First-principles data

Formula, Symmetry, Case, Method, Remark, Result, lab value
beta-HgS, "F-43m, No. 216", -, HSE, -, computed smallest direct gap 0.433 eV, "HgS (F-43m): optical gap = 0.54 eV (film, absorption edge from transmission and reflection)"
NaAgO2, "C2/m, No. 12", -, GGA-PBEsol, -, shortest distance between two atoms 2.002 Å, -
zinc-blende AlAs, "F-43m, No. 216", "Te-for-As substitution (Te_As), 1 out of 16", LDA, doubtful, net spin moment of the cell 0.078 μB; largest spin moment on one atom 0.004 μB, -
Y2TaNbO8, C2, "Br substituting for O (site 1 of 4), 1 in 16", GGA-PBEsol, -, substitution energy 5.54 eV, -
Cs2Rb2Cl3Br, Pmm2, "Te substituting for Cl (next to 4 Br, 2 Cl, 4 Cs and 4 Rb), under +0.8% of biaxial strain in the (100) plane ({110} on the underlying tetragonal axes), 8.33% Te", GGA-PBE, doubtful, largest spin moment on one atom 0.668 μB, -
Be6MnFeCo2Zn6, I-42m, -, LDA, -, volume 10.2 Å³ per atom, -
HfZrSe4, "P2/c, No. 13", "free-standing 2D crystal, 1L", r2SCAN+D3(BJ), -, hole mass (harmonic mean over directions) 0.197 m_e, -
ScAlO3(001) surface, "C2/m, No. 12", film thickness 6.4 Å, rigid-ion Morse (force field), -, surface energy 1.28 J/m², -
CuIrAl, "Pmmm, No. 47", -, GGA-PBEsol, -, lattice constant a 2.781 Å; lattice constant b 4.103 Å; lattice constant c 4.224 Å, -
YTaBr4Cl4, "P2, No. 3", -, r²SCAN, doubtful: it includes the strain energy of another functional's geometry, energy of mixing from YTaCl8 and YTaBr8 in the P2 structure -1.979 meV/atom, -
Mn2AlSb, -, "(100) film, about 10 Å thick (on the ordered crystal's own axes), with As for the outermost Sb", GGA-PBE, -, mean distance to the nearest neighbour 2.540 Å; height between the outermost atoms 8.126 Å; distance from a replaced site to the nearest atom of the rest of the film 2.539 Å, -
Cu2Al5, "P-1, No. 2", -, WC, -, density of states within about 0.2 eV of the Fermi level 0.324 states/eV per atom, -